At the r²SCAN level, In2SeS (P4/mmm, tetragonal) (m/n superlattice, m = 1, n = 1) shows a near-Fermi-level density of states (DOS, window half-width ≈ 0.4 eV) of 0.412 states/eV per atom.
According to HSE06, LaTaO4 (Cmc21) has a volume per atom of 13.7 Å³/atom. When LaTaO4 (Cmc21) is measured, the volume is 13.72 Å³/atom (diffraction).